First-principles data

With Boltzmann equation in r2SCAN, with Zn's mass set to 24.3, we obtain for ZnRh2O4 spinel (temperature: 300, mass of: Zn, mass: 24.3) a relative coherence contribution to the lattice thermal conductivity at room temperature (BTE, r2SCAN, one element's mass changed) of 1 %, a 4-phonon to total scattering rate ratio τ_4ph⁻¹/τ_tot⁻¹ for heat-carrying modes with one element's mass rescaled (phonon BTE, r2SCAN, 300 K) of 4 % and a mean free path above which phonons carry half of the heat at room temperature (Boltzmann transport equation, r²SCAN, altered mass for one element) of 216.8 nm. Calculations on TlPbBi in P63mc with r2SCAN+rVV10 yield a magnetic moment of 0.00 μB/atom. Calculations on NbTeI in R3m with an independent-particle absorption spectrum (r2SCAN+rVV10, shifted to G0W0's gap) yield a theoretical absorption onset offset E_onset − Eg of 0.53 eV. Calculations on Tl4PbI6 in P4/mnc with r2SCAN+rVV10 yield a mass per unit volume of 7.00 g/cm³, a decomposition energy ΔEd (compound minus competing phases) of 8 meV/atom and an energy of cohesion of 2.66 eV/atom. Experiment gives Tl4PbI6 (Pbam) a density of 6.7 g/cm³ (measured density). Calculations on BaFe2Al6Si3 in P6/mmm with PBEsol yield a ρ(300 K) of 40.4 uOhm cm. Calculations on Li2BeSiTe4 in I-4 (start: r²SCAN) with G0W0@r2SCAN yield a G0W0-corrected r2SCAN minimum direct band gap of 3.21 eV and a minimum direct gap minus fundamental gap from G0W0 on top of r2SCAN of 0.47 eV. With r2SCAN, we obtain for SrHgSn in P6_3mc a formation energy per atom of -0.65 eV/atom. Calculations on Tl2SnAs2Se6 in P-3 with HSE06 yield a theoretical band gap of 1.13 eV. Experimentally, it has a band gap of 1.08 eV (powder, diffuse reflectance). Calculations on SiS2-type BeI2 with r2SCAN+rVV10 yield a formation energy per atom of -0.64 eV/atom. As measured, BeI2 (phase not stated) has a formation enthalpy of -189 kJ/mol (298 K). With a learned potential, we obtain for K2Hg5Se6 in P-4m2 an energy difference E(lowest other structure found) − E(crystal) with both relaxed by an ML potential instead of DFT of -94 meV/atom. Calculations on AsTeI in P3m1 with r2SCAN+D4 yield an electron DOS mass of 0.97 m0, a smallest vertical gap to the next band up among states near the conduction band edge of 0.33 eV, a smallest principal value of the conduction-band effective mass tensor of 0.51 m0, a largest principal value of the conduction-band effective mass tensor of 0.82 m0, an interband spacing to the next-higher band at the electron band edge of 0.38 eV and a m*_DOS,h of 3.39 m0. With r2SCAN+rVV10, we obtain for Pb7O(BO3)(CO3)3(OH)3 in P6_3mc a formation energy per atom of -1.51 eV/atom. With HSE06, we obtain for SrPO3F in P2_1/c a theoretical min. direct gap of 7.09 eV. With r2SCAN, we obtain for LiPd2Ag2 in R-3m a theoretical band gap of 0.00 eV. Calculations on Li3Ag2B2 in R-3m with r2SCAN+rVV10 yield a mass per unit volume of 4.75 g/cm³, an energy of cohesion of 3.53 eV/atom and a N(EF) of 0.227 per eV per atom. With r2SCAN+rVV10, we obtain for AgSb5S8 in P-1 a mass per unit volume of 4.70 g/cm³, a decomposition energy ΔEd (compound minus competing phases) of 10 meV/atom and an energy of cohesion of 3.28 eV/atom. With HSE06, of the electrons alone, at long wavelengths, we obtain for rutile TiO2 a refraction index of 2.453 and a birefringence δ of 0.215. Experimentally, it has a refractive index of 2.584 (rutile, at 618 nm) and a size of the birefringence of 0.287 (rutile, visible). With PBEsol, we obtain for YPt3P in P4mm a ρ_max/ρ_min over crystal directions of 1.20, a phonon-limited electrical resistivity at room temperature in the lowest-resistivity direction of 27.60 uOhm cm and a square-wire resistivity ρ (w = 8 nm, T = 300 K) of 41.1 uOhm cm. With HSE06, we obtain for orthorhombic CaCl2 in Pnnm a theoretical band gap of 7.03 eV. Measurements on CaCl2 (Pnnm) find a band gap of 10.5 eV (single crystal, XPS and quantum yield). Calculations on Li3Ge in Fm-3m with r2SCAN yield a minimum plasma energy over polarizations of 5.97 eV, a total solar absorptance of a smooth, flat surface of 30 %, a −ε1/ε2 at 250 nm of 0.62, a reflectance at 250 nm of 50 % and a T_vis (daylight, 10 nm thick film) of 90 %. Calculations on K3BaHTe2 in I4mm with DD-r2SCANH with spin-orbit coupling yield a theoretical band gap of 3.32 eV. With r2SCAN with the coupling to phonons, we obtain for Zr3CdAl in Cmmm a linear specific heat coefficient at the r2SCAN level of 17.55 mJ/(mol K²). Calculations on MgBe2AlN3 in P6_3mc with r2SCAN yield a theoretical band gap of 4.06 eV. With vdW-DF-cx, we obtain for SbI in Pnma a mass per unit volume of 5.50 g/cm³.